First-principles data

* trigonal Pd3P2S8 (P-3m1, #164), substitutional Sn impurity at the P site (Sn(P)), 1 in every 4 substituted: PBE+D3(BJ) lattice constant a 6.775 Å, lattice constant c 7.360 Å, doped-site bond distance d_avg, averaged over the 4 nearest neighbours 2.444 Å, per-atom volume change ΔV/V_0 0.956 %
* YSc2AlN4 (C2), Ge substituting for Al (site 2 of 2), 25% Ge: PBEsol lattice constant a 6.311 Å, b-axis length 12.65 Å, lattice constant c 5.537 Å, doped-site bond distance d_avg, averaged over the 6 nearest neighbours 2.172 Å, per-atom volume change ΔV/V_0 0.010 %
* alpha-AlNaO2, neutral Na-site vacancy (V(Na)), 28-atom supercell, +1.2% in-plane biaxial strain, (0001)-oriented in the ordered crystal's frame: PBEsol net spin magnetic moment per cell 0.992 μB, largest on-site spin moment 0.107 μB
* trigonal WSiC2 (P3m1, #156), neutral C antisite on the W site (C(W)) (site 2 of 2), 32 atoms per supercell, pure elements as reference: PET-OMat-S (machine-learned potential) energy of formation 1.98 eV
* ordered AlTe0.5Se0.5, substitutional Sn impurity at the Al site (Sn(Al)) (next to 1 Al and 3 Te) in a sheet, 1 in every 18 substituted: PBE (remark: doubtful) work function 3.92 eV
* rhombohedral BN, 2D form, 1-layer slab: r2SCAN calculated lowest direct bandgap 5.398 eV [experimental value: BN (hexagonal (h-BN), P63/mmc): smallest direct gap = 6.45 eV (film, doped, 300 K, photocurrent excitation spectroscopy)]
* trigonal Cd2AsI (P3m1, #156), 2D form, 1-layer slab: PBE+D3(BJ) E_vac − E_CBM 3.87 eV
* MgCoTi2O6 (R3): rigid-ion Morse (force field) V/N 10.6 A^3/atom
* trigonal La2O3 (P-3m1, #164), (0001)-oriented surface, slab thickness = 5.9 Å: PBE+D3(BJ) calculated bandgap 4.07 eV [experimental value: bulk La2O3 (P-3m1): band gap = 6.0 eV]
* Zn6SeTe5 (C2): PBEsol separation of the closest pair of atoms 2.464 Å
* monoclinic Al3Ag (C2/m, #12), neutral Al-site vacancy (V(Al)) (next to 3 Ag and 9 Al), Ag-rich limit, 36-atom supercell: MACE-MPA-0 (machine-learned potential) energy of formation 0.38 eV
* GaSb, (110) film, about 11 Å thick, with Bi for the outermost Sb: PBEsol calculated bandgap 0.29 eV
* rhombohedral CrVTe3 (R-3, #148): HSE06 largest on-site spin moment 3.603 μB
* monoclinic SnCdO3 (C2/m, #12), (100)-oriented surface, slab thickness = 17.4 Å: HSE06@PBE IP 8.14 eV
* galaxite (Al2MnO4): r²SCAN+rVV10 calculated max. energy gap near E_F 3.178 eV, calculated energy separation between the highest filled and lowest empty states 3.178 eV
* rhombohedral Al2NP (R3m, #160), substitutional S impurity at the P site (S(P)), 1 in every 7 substituted: PBE (remark: doubtful: it includes the strain energy of another functional's geometry) substitution energy -0.80 eV
* rhombohedral FeScCl6 (R3, #146), 2D form, 1-layer slab: PBEsol largest on-site spin moment 3.810 μB
* 1H-CaAlSi (P-6m2), (11-20) surface, 10.5 Å film: PBEsol (remark: doubtful: it includes the strain energy of another functional's geometry) surface energy per unit area 1.14 J m⁻²
* hexagonal WN (P6_3/mmc, #194), neutral W-site vacancy (V(W)) (site 1 of 2), N-rich limit, 32-atom supercell: PBEsol energy of formation -0.99 eV
* cubic CdAuSb (F-43m, #216), (110)-oriented surface, slab thickness = 4.7 Å: LDA surface energy per unit area 0.84 J m⁻²
* TaAs, (100) thin film, thickness ≈ 9 Å, Ge substituted for the outermost As: HSEsol calculated bandgap 0.00 eV
* rhombohedral ordered Cd0.5Zn0.5S (R3m, #160), (11-20)-oriented surface, slab thickness = 7.9 Å: LDA IP 6.24 eV
* orthorhombic MoTi3N2 (Imm2, #44): PBEsol formation energy per atom -1.22 eV per atom
* rock-salt SrSe, (110)-oriented surface, slab thickness = 15.4 Å: LDA E_vac − E_CBM 2.67 eV [experimental value: SrSe (Fm-3m): electron affinity = 1.77 eV (temperature dependence of conductivity and thermionic emission)]
* CoPtSi2 (Pmn21), (100) surface, 6.8 Å film: PW91 DOS near E_F (about ±0.2 eV) 0.557 states/eV per atom
* L10 FeNi (P4/mmm, #123), (101)-oriented surface, slab thickness = 12.3 Å: PBEsol total magnetic moment per atom 1.68 μB per atom
* cubic PdF2 (Pa-3, #205), (001)-oriented surface, slab thickness = 7.9 Å: r2SCAN (remark: doubtful: the cells may differ in a second way, such as a distortion that only some of them made, so their differences needn't come from the stated change) E_vac − E_CBM 6.17 eV
* GeSc2SeS3 (Imm2): PBEsol formation energy per atom -1.36 eV per atom
* matlockite-type BiOI, 2D form, 1-layer slab: PBE+D3(BJ) formation energy per atom -1.13 eV per atom
* Mg2ZnO3 (P-3m1), neutral Zn vacancy, 48-atom cell, from the pure elements: LDA energy of formation 5.03 eV
* monoclinic ordered Na0.5Li0.5C (C2, #5), neutral C-site vacancy (V(C)) (site 3 of 3), 24 atoms per supercell: PBE (remark: doubtful) largest on-site spin moment 0.470 μB
* orthorhombic CdZnBe2Se3Te (Pmm2, #25): PBE V/N 23.0 A^3/atom